Simulation summary

AlGa₂ScN₄ (P-42m, #111) was studied in MACE-MPA-0+D3(BJ) (machine-learned potential), where its shear modulus (Hill average) equals 77.82 GPa, its Young's modulus (Hill average) equals 202.4 GPa, its elastic constant C11 equals 248.4 GPa, its elastic constant C12 equals 144.2 GPa, its elastic constant C13 equals 140.6 GPa and its elastic constant C33 equals 190.8 GPa. NiRuGe₄ (R-3m, #166) was studied in PBE, where its volume equals 16.9 Å³ per atom. In2PSb (P-4m2) was studied in PBE+D3(BJ), where its volume equals 29.8 Å³ per atom. Mg2Si (Fm-3m) was studied in optB88-vdW, where its volume equals 21.7 Å³ per atom. When it is measured, the volume is 21.22 Å³/atom (diffraction). Within PBE+D3(BJ), SnCl₄ (stannic chloride) (P2/c, #13) is found to have a lowest optical phonon at the zone centre (negative if imaginary) of 42.31 cm⁻¹, a mean electronic relative permittivity of 3.479 and a long-wavelength refractive index (mean over directions) of 1.865. MoSSe (P3m1, #156) (+3% biaxial strain in the (0001) plane) was studied in GFN1-xTB (tight binding) (remark: doubtful: it relaxed to a cell whose proportions differ from the given one's by over 8%), where its energy relative to the unstrained cell equals 17.24 meV/atom and its mean in-plane stress, positive in tension equals 4.615 GPa. SnSiO4 (P21) (-0.5% biaxial strain in the (010) plane) was studied in PBEsol, where its longest distance from Si to its first shell of neighbours equals 1.643 Å and its strain normal to the (010) plane equals 0.135 %. TaW₂N₃ (P-6m2, #187) was studied in PBEsol, where its density of states within about 0.2 eV of the Fermi level equals 0.463 states/eV per atom. Within PBEsol, PdIn (Pm-3m) (at 5 GPa) is found to have a volume of 16.6 Å³ per atom. Sn3SSe2 (P-3m1) was studied in PBEsol+SOC, where its theoretical band gap equals 0.00 eV. CuAu-ordered AlGaAs₂ (+1% biaxial strain in the (001) plane) was studied in PBE, where its strain normal to the (001) plane equals -0.912 %. Within PBEsol, SnSi₂O₆ (C2, #5) (+1% uniaxial strain along [001]) is found to have a mean electron mass of 0.57 electron masses. KMnInF6 (Imma) was studied in PBE+U, where its net moment equals 0.00 μB per atom. InBi (P4/nmm) (-1.2% uniaxial strain along [001]) was studied in r2SCAN+D3(BJ) (remark: doubtful), where its density of states within about 0.2 eV of the Fermi level equals 0.268 states/eV per atom. Within HSE06, VNb₂TaO₁₀ (Pm, #6) (-2.4% uniaxial strain along [010]) is found to have a theoretical band gap of 2.95 eV. SiGe (Pmma) (-1% biaxial strain in the (001) plane) was studied in PBE, where its volume equals 21.7 Å³ per atom. RuO₂ (ruthenium oxide) (I4₁/amd, #141) was studied in GFN1-xTB (tight binding), where its energy relative to the Pa-3 structure equals 84.02 meV/atom. Within HSE06@PBE, AlGa₂PAs₂ (Imm2, #44) (-0.5% biaxial strain in the (001) plane) is found to have a theoretical band gap of 1.86 eV. Within PBE+D3(BJ), Ga₂TeSe (P-3m1, #164) (remark: without LO-TO splitting) is found to have a top optical phonon of 294 cm⁻¹. Within PBE, HfTiO₄ (hafnium titanate) (P2₁, #4) is found to have a mean electron mass of 1.93 electron masses. TiSiO4 (Cmmm) (+1.6% biaxial strain in the (001) plane) was studied in GW (G₀W₀@LDA), where its theoretical smallest direct gap equals 2.789 eV. Within r2SCAN+rVV10, WNbS₂Se₂ (P3m1, #156) is found to have a theoretical band gap of 0.00 eV. Within SevenNet-l3i5 (machine-learned potential), AuBe5-type Ni₅Zr (F-43m, #216) (-1.2% biaxial strain in the (111) plane) is found to have an energy relative to the unstrained cell of 3.550 meV/atom and a mean in-plane stress, positive in tension of -3.850 GPa. Within rigid-ion Morse (force field), Sn₂GeSiO₈ (I-4, #82) (+1.6% biaxial strain in the (110) plane) is found to have a volume of 10.7 Å³ per atom. SiGe₃C₄ (P-43m, #215) (-1.5% biaxial strain in the (111) plane) was studied in PBEsol, where its lowest optical phonon at the zone centre (negative if imaginary) equals 211.1 cm⁻¹, its mean electronic relative permittivity equals 7.666 and its long-wavelength refractive index (mean over directions) equals 2.769. GaAlSb2 (F-43m) was studied in PET-OMat-S (machine-learned potential), where its shear modulus (Hill average) equals 28.95 GPa, its Young's modulus (Hill average) equals 72.25 GPa, its highest zone-centre vibration of the computed cell equals 322.7 cm⁻¹ and its energy relative to the P-4m2 order equals -0.721 meV/atom. C49-titanium disilicide was studied in SevenNet-l3i5 (machine-learned potential), where its volume equals 14.3 Å³ per atom. When TiSi2 (Fddd) is measured, the volume is 14.14 Å³/atom (diffraction). Within LDA, In₄Se₃S (P3m1, #156) is found to have a bulk modulus of 31 GPa. Be (beryllium) (P6₃/mmc, #194) was studied in PBE, where its elastic constant C33 equals 402.9 GPa, its elastic constant C44 equals 179.3 GPa, its Poisson's ratio (Hill average) equals 0.074, its longitudinal speed of sound in a polycrystal equals 13.82 km/s, its transverse speed of sound in a polycrystal equals 9.369 km/s and its elastic Debye temperature equals 1530 K. In the lab, it shows a C33 of 336 GPa (hcp, single crystal, 298 K), a C44 of 162.5 GPa (hcp, single crystal, 298 K), a Poisson's ratio of 0.05 (hexagonal), a longitudinal speed of sound of 12.89 km/s (isotropic), a transverse speed of sound of 8.71 km/s and a Debye temperature of 1000 K (calorimetric, specific heat). Within PBE+U, Au₂CoF₈ (P2₁/c, #14) is found to have a largest spin moment on one atom of 2.790 μB. AlGaIn₄N₆ (Cm, #8) (-2% uniaxial strain along [001]) was studied in HSE06@PBE, where its theoretical smallest direct gap equals 1.430 eV. Within LDA, rock-salt vanadium(IV) carbide (Fm-3m, #225) (at 10 GPa) is found to have a density of states within about 0.2 eV of the Fermi level of 0.511 states/eV per atom and a mean Fermi velocity of 5.021 10⁵ m/s.